First-principles data

According to r²SCAN, sulvanite Cu3NbSe4 has a magnetization M of 0.00 μB/atom.
At the r²SCAN level, BiF6KSr (space group Cmcm, no. 63) shows a calculated minimum direct band gap of 5.15 eV.
According to r²SCAN+rVV10, the (211) surface of AcPt3S4 (space group Pm-3n) has a work function Φ of 4.44 eV.
According to r²SCAN, Ba2O2TeZn (space group P4/mmm, no. 123) has a crystal density of 6.22 g/cm^3 and an atomisation energy per atom of 4.38 eV/atom.
According to r²SCAN+rVV10, IrLa2Ru (space group I4/mmm, no. 139) has a crystal density of 10.64 g/cm^3, a ΔE vs. competing phases of 192 meV atom⁻¹, an atomisation energy per atom of 5.99 eV/atom and a density of states at the Fermi level of 0.48 per eV per atom.
At the r²SCAN level, NiS2Zr (space group P3m1, no. 156) shows a crystal density of 5.23 g/cm^3, a ΔE vs. competing phases of -3 meV atom⁻¹, an atomisation energy per atom of 5.44 eV/atom and a density of states at the Fermi level of 0.03 per eV per atom.
According to r²SCAN, SbSiU2 (space group C2/m, no. 12) has a density of states at the Fermi level of 0.33 per eV per atom.
At the r²SCAN level, Al24Mn18Pb5 (space group P4/mmm, no. 123) shows a formation enthalpy of -0.24 eV/atom.
According to GGA-PBE, CsTa2Se4 (space group P-6m2) has a formation enthalpy of -0.99 eV/atom.
According to r²SCAN+rVV10, the (001) surface of ThRh2Ge2 (space group I4/mmm) has a surface energy of 1.70 J/m2.
At the effective-mass theory with HSE06 parameters and dopant level level, Si:Ga ([Ga] = 2×10¹³ cm⁻³, strain ε = +0.38%) shows a binding energy (BE) of 45.2 meV.
According to GGA-PBE, the (2 1 0) surface plane of BaPd3 (space group Pm-3m, no. 221) has a surface energy of 0.27 J/m2.
At the HSE06 level, S4SiSr2 (space group P21/m, no. 11) shows a calculated minimum direct band gap of 4.17 eV. Measurements on S4SiSr2 (P21/m) find a band gap of 4.35 eV (monoclinic P21/m, powder, diffuse reflectance).
At the HSE06, with the vacuum from r²SCAN+rVV10 level, the (101) surface of MgGa2Se4 (space group I-42m) shows a HSE06 ionization potential of the most stable surface of 6.75 eV and an electron affinity χ calculated with HSE06 of 4.46 eV.
According to r²SCAN, Ac2CuNi (space group Fm-3m, no. 225) has a magnetization M of 0.00 μB/atom.
According to G0W0 from r²SCAN, orthorhombic CdO3Sn has a calculated electronic energy gap Eg in the G0W0 approximation of 2.90 eV. When it is measured, the optical gap is 3.0 eV (at an unstated temperature).
At the r²SCAN+rVV10 level, the (1 1 0) surface plane of GePtZr (space group F-43m, no. 216) shows a semilocal IP of 4.52 eV and an electron affinity χ from a semilocal functional of 3.16 eV.
According to optB86b-vdW, Cl2Mg2O (space group R-3m, no. 166) has a mean atomic volume of 16.2 Å³ per atom.
According to our DFT code (LDA), TiN-gated stack of 1.9-nm-thick HfO2 on 0.7-nm-thick SiO2 whose oxygen layer contains 3 N and whose contact plane contains 1 Al and 3 Ga has a Vth of 0.404 V, a log10(JG) of -4.87 A/cm², an effective work function of 4.61 eV and a work per unit area to separate the interface into two free surfaces of 6.06 J/m2.
At the DFT code (PBEsol) level, Si: the Si(001) surface with 2 Br and 1 H added, and 2 Si removed, structure ddee91 shows a net change in energy since the start of -2.00 eV.
At the VASP (HSE06 on PBE+U geometries) level, Li–O in Ga30In6N36 shows a trap energy ET − EV of 0.8007 eV, a hole capture barrier of 0.0273 eV, a DLTS peak temp. of 322 K and a radiative electron capture coefficient of 0.108 10⁻¹³ cm³/s.
According to r²SCAN+rVV10, the (0 0 1) surface plane of BiHf2 (space group I4/mmm, no. 139) has a work function Φ of 3.47 eV.
At the r²SCAN level, La2O2Sb (space group Cmce, no. 64) shows a formation enthalpy of -2.97 eV/atom.
At the r²SCAN level, the (10-14) surface plane of La2NSe (space group R-3m, no. 166) shows a work function Φ of 2.06 eV.
At the VASP (PBEsol with hybrid band edges) level, CuBr grown in a hydrogen ambient (10^−3 bar, 212 °C, anion share 1) with Li at a doping level of 10^19.4 cm⁻³ and given a post-growth anneal at 200 °C (remark: hydrogen from H2 or its compound with the anion, whichever gives it the lower chemical potential) shows a log10 hole carrier concentration (cm-3) of 15.60, a common logarithm of the compensating charge per cubic centimetre of 19.36 and a chemical potential excess over saturation of -0.248 eV.
At the r²SCAN level, CaMgPd6 (space group P4/mmm) shows a magnetization M of 0.00 μB/atom.
At the r²SCAN level, FN3Ta2 (space group C2/m, no. 12) shows a formation enthalpy of -1.69 eV/atom.
According to r²SCAN, the (1 1 0) surface plane of CsCl-type GaRh has a work function Φ of 4.93 eV.
According to r²SCAN+rVV10, the (1 1 0) surface plane of Cr3Si-type PtTi3 has a work function Φ of 3.88 eV.
According to HSE06, HMoO5Rb3 (space group Cc, no. 9) has a calculated minimum direct band gap of 4.77 eV.
According to r²SCAN+rVV10, the (1 1 1) surface plane of CrB-type BV has a work function Φ of 4.73 eV.
According to GGA-PBE, YMgNi (space group Cmcm) has a magnetization M of 0.00 μB/atom.